Pt / GGA-PBEsol / Poisson's ratio (Voigt–Reuss–Hill average): 0.394 / polycrystalline longitudinal sound velocity: 4.201 km/s / polycrystalline transverse sound velocity: 1.757 km/s / elastic-constant Debye temperature TD: 240.1 K [measured: Poisson's ratio 0.38 (293 K), longitudinal speed of sound 3.96 km/s (polycrystal, 293 K), transverse speed of sound 1730 m/s, or 1.73 km/s (293 K), Debye temperature 230 K (fcc)]
B2 CoAl / r²SCAN / Poisson's ratio (Voigt–Reuss–Hill average): 0.215 / polycrystalline longitudinal sound velocity: 7.798 km/s / polycrystalline transverse sound velocity: 4.700 km/s / elastic-constant Debye temperature TD: 690.5 K [measured: Debye temperature 630 K (calorimetric, adiabatic low-temperature calorimetry)]